First-principles data

1. ordered W0.5Mo0.5Se2 (Pmmn, no. 59), uniaxial strain ε = -1% along [010]: MACE-MPA-0+D3(BJ) (machine-learned potential) atomic volume 20.4 A^3/atom
2. ordered GeS0.25Se0.75 (Pm, no. 6), -1% (001) biaxial strain: rev-vdW-DF2 calculated E_g 0.56 eV [measured: GeS0.25Se0.75 (alloy, Pnma): band gap 1.27 eV (nanostructure, diffuse reflectance)]
3. Ge3Cr2As4 (P63/mmc, no. 194): PBE a-axis length 7.695 angstrom, lattice constant c 6.644 angstrom
4. InAl3P4 (R3m): PBEsol calculated E_g (direct) 1.804 eV